DFT results

- RbTaF<sub>6</sub> (space group R-3m, rhombohedral): HSE06 average volume per atom 18.8 Å3/atom
- Re<sub>4</sub>Fe<sub>2</sub>PdNi<sub>3</sub> (space group P4mm, tetragonal): PBEsol average volume per atom 12.6 Å3/atom
- Au<sub>2</sub>CuIn<sub>4</sub> (space group C2/m, monoclinic), at 1 GPa: PBEsol average volume per atom 20.3 Å3/atom
- Al<sub>5</sub>GaN<sub>5</sub>As (space group P1, triclinic), (001) biaxial strain, ε = -1.2%: PET-MAD-S 1.6 (machine-learned potential) average volume per atom 12.0 Å3/atom
- LaIr<sub>2</sub>GeSi (space group I4mm, tetragonal): PBEsol average volume per atom 17.7 Å3/atom
- Sc4PdPt2Ga (space group R-3m), -1.5% uniaxial strain along [0001]: r2SCAN average volume per atom 17.9 Å3/atom
- Mg<sub>2</sub>Pd<sub>2</sub>Ga (space group Immm, orthorhombic): PBEsol average volume per atom 17.2 Å3/atom
- BaSrZrTiO<sub>6</sub> (space group F-43m, cubic), uniaxial strain ε = +1.5% along [001]: PET-OMAD-S (machine-learned potential) average volume per atom 13.3 Å3/atom
- Pd<sub>3</sub>Au<sub>4</sub> (space group Immm, orthorhombic): PBEsol average volume per atom 15.9 Å3/atom
- V<sub>3</sub>Mo<sub>4</sub> (space group R-3, rhombohedral): PET-OMAD-S (machine-learned potential) average volume per atom 14.2 Å3/atom
- YNbO4 (space group I41/amd): PBEsol average volume per atom 14.4 Å3/atom [experimental value: YNbO4 (C2/c): volume 12.36 Å³/atom (diffraction)]
- Sr<sub>2</sub>PdAg (space group P2<sub>1</sub>/m, monoclinic): MACE-MPA-0 (machine-learned potential) average volume per atom 30.1 Å3/atom
- GdInS<sub>2</sub> (space group R-3m, rhombohedral): MS-B86bl average volume per atom 26.8 Å3/atom
- BaPbNCl (space group Pmm2, orthorhombic), at 6 GPa: r2SCAN average volume per atom 24.0 Å3/atom
- Ti<sub>2</sub>MnPd<sub>2</sub>CoAl<sub>2</sub> (space group P-4m2, tetragonal): HSE06 (remark: doubtful) average volume per atom 13.8 Å3/atom
- Fe<sub>3</sub>B (space group Pnma, orthorhombic), (010) biaxial strain, ε = -1%: r2SCAN (remark: doubtful) average volume per atom 9.8 Å3/atom
- Y4SeTe5 (space group C2/m), -2.4% biaxial strain in the (010) plane: HSE06 average volume per atom 32.8 Å3/atom
- C<sub>16</sub>H<sub>11</sub>IO (space group P1, triclinic), at 1 GPa: rVV10 average volume per atom 10.0 Å3/atom
- Au<sub>2</sub>CdGeTe<sub>4</sub> (space group Amm2, orthorhombic): BEEF-vdW average volume per atom 33.9 Å3/atom
- AgCu<sub>2</sub>AsSO<sub>3</sub> (space group Cm, monoclinic): MACE-MPA-0 (machine-learned potential) average volume per atom 14.6 Å3/atom
- Nb<sub>5</sub>W<sub>4</sub>Co (space group P4/mmm, tetragonal), (100) biaxial strain, ε = -3%: SevenNet-0 (machine-learned potential) (remark: not the ground state) average volume per atom 16.4 Å3/atom
- Mg2PdCu3 (space group R-3m): r2SCAN average volume per atom 14.7 Å3/atom
- HgGa<sub>4</sub>As<sub>4</sub>S (space group R3m, rhombohedral), (10-10) biaxial strain, ε = +2.4%: r2SCAN average volume per atom 24.1 Å3/atom
- HfTiCoIn (space group P4mm, tetragonal), uniaxial strain ε = +2% along [110]: SevenNet-l3i5 (machine-learned potential) average volume per atom 17.7 Å3/atom